{"compound": "BaCaO6Ti2", "space_group": "Pmm2, No. 25", "method": "DFT-PBEsol", "lowest q = 0 optical phonon frequency ν_opt (minus sign if imaginary) [cm-1]": -61.78, "relative permittivity εr (electronic contribution, averaged over directions)": 5.985, "isotropically averaged refractive index n(λ → ∞)": 2.446}
{"compound": "AlGaInP3", "space_group": "P3m1, No. 156", "system": "+2% equibiaxial strain in (0001)", "method": "DFT-PBEsol", "remark": "doubtful", "relative permittivity εr (electronic contribution, averaged over directions)": 10.33, "isotropically averaged refractive index n(λ → ∞)": 3.214}
{"compound": "ScV3As5", "space_group": "P-62m", "system": "at 4 GPa", "method": "DFT-PBEsol", "change in cell volume [%]": -5.196}
{"compound": "Hf2ZrTi2N5", "space_group": "Imm2", "method": "DFT-r2SCAN", "longest Ti–X distance (X = first-shell neighbor) [Å]": 2.220}
{"compound": "BiF3", "space_group": "Fm-3m", "method": "DFT (LDA)", "computed Eg [eV]": 4.1}
{"compound": "Co3Rh", "space_group": "P-6m2, No. 187", "method": "DFT-PBE", "average volume per atom [Å3/atom]": 12}
{"compound": "Al7Cu", "space_group": "P-6m2, No. 187", "method": "EAM (force field)", "average volume per atom [Å3/atom]": 16}
{"compound": "NiAl", "space_group": "R-3m", "system": "started as C2/m", "experiment": "NiAl (Pm-3m): volume = 11.96 Å³/atom (diffraction)", "method": "PET-OMAD-S (machine-learned potential)", "average volume per atom [Å3/atom]": 12}